Simulation summary

Calculations on NaICl6 (space group R-3, rhombohedral) with PBEsol yield a mean electronic relative permittivity of 3.860, a long-wavelength refractive index (mean over directions) of 1.965 and a birefringence (extraordinary less ordinary index) of -0.035. Calculations on cubic distrontium silicide with r2SCAN yield a Poisson's ratio (Hill average) of 0.238, a longitudinal speed of sound in a polycrystal of 4.342 km/s, a transverse speed of sound in a polycrystal of 2.546 km/s and an elastic Debye temperature of 252.1 K. Experiment gives unstrained CdIn2O4 (Fd-3m) a volume of 13.75 Å³/atom (diffraction). Calculations on cubic spinel cadmium indium oxide (+1% uniaxial deformation along [001]) with r2SCAN+D4 yield a volume of 13.8 Å³ per atom. With r2SCAN, we obtain for Mn3Ge (space group Fm-3m, cubic) an energy of formation of 0.07 eV per atom. With AK13, we obtain for ZrSnO4 (space group Cmmm, orthorhombic) a computed smallest direct gap of 3.151 eV. Calculations on BiSbV2O8 (space group P2, monoclinic) ((100) in-plane biaxial strain of +4.5%, no out-of-plane cell relaxation) with HSE06 yield a computed smallest direct gap of 3.680 eV. With DD-RSH-CAM+SOC, we obtain for Mg2CdZnSe4 (space group P-4m2, tetragonal) a computed band gap of 3.12 eV. With rMS-RPBEl, we obtain for titanium(II) selenide (space group P63/mmc, hexagonal) (+0.5% uniaxial deformation along [0001]) a density of states within about 0.2 eV of the Fermi level of 0.526 states/eV per atom, a mean Fermi velocity of 2.511 10⁵ m/s, an energy relative to the unstrained cell of 0.245 meV/atom and a uniaxial stress, positive in tension of 0.938 GPa.